DFT results

CaBe2Ge2-type Pd₂Sb₂Sr; LAK (remark: doubtful: it includes the strain energy of another functional's geometry); formation energy -0.71 eV atom⁻¹
MoP (P63/mmc); RPBE (remark: doubtful); density of states at the Fermi level 0.459 states/eV per atom
rhombohedral Cu₃HgMgS₅ (R3m); PET-OMat-S (machine-learned potential); formation energy -0.36 eV atom⁻¹
hexagonal GeNi₃Si₂Ti₃ (P6̄2m), pressure: 12 GPa; LDA; electronic DOS in a window of about ±0.2 eV centered on the Fermi energy 0.599 states/eV per atom
TaC (F-43m), at 3 GPa; r2SCAN (remark: doubtful: it includes the strain energy of another functional's geometry); ΔH relative to the NaCl-type structure 515.4 meV/atom
monoclinic Cd₂HgMg₂Te₆Zn (C2), ε_biax = -1% in the (100) plane; LDA; calculated direct band gap 0.903 eV
monoclinic IrNi₃Si₄ (Pm), ε_biax = -0.75% in the (010) plane; GFN1-xTB (tight binding) (remark: doubtful: it relaxed to a cell whose proportions differ from the given one's by over 8%); strain energy 0.705 meV/atom; mean in-plane stress (negative in compression) -1.022 GPa
monoclinic Ga₇P₄Sb₃ (Cm), (001)-plane biaxial strain: +1.5%, cell clamped out of plane; PBE; strain energy 4.325 meV/atom; mean in-plane stress (negative in compression) 1.946 GPa
CdI2-type magnesium diiodide, ε_biax = +1.2% in the (0001) plane; HSE06@PBE; calculated direct band gap 4.559 eV
MnP-type nickel monosilicide, ε_biax = -3% in the (001) plane; LDA; V/N 11.1 A^3/atom; vs experiment: unstrained NiSi (Pnma): volume 12.09 Å³/atom (diffraction)
rhombohedral MoSeTe (R3m), [11̄00]–[112̄0] shear strain: +6.75%; vdW-DF2; calculated bandgap 0.58 eV
Sc2Ge2S5 (P-3m1); GLLB-SC; effective mass of electrons 0.41 m_0